DFT results

With r2SCAN meta-GGA, we obtain for tetragonal Ba2Pb4TiO8 in I4/mmm a strong optical absorption onset E_onset at 10 μm⁻¹ of 2.572 eV, an optical reflectivity at a wavelength of 589 nm of 24.43 %, a refractive index at 589 nm of 2.911, a k (589 nm) of 0.336, a refractive index at 193 nm of 1.818 and a k (193 nm) of 1.413.
Calculations on tetragonal CO2 in P4_2/mnm (pressure: 2 GPa) with PBEsol+D3(BJ)-ATM (remark: without LO-TO splitting) yield a highest-frequency Γ mode without LO–TO splitting of 2345 1/cm. Experiment gives CO2 (alpha-CO2 (cubic), Pa-3) a highest zone-centre phonon of 2344 cm⁻¹ (film, 65 K, infrared transmission spectroscopy).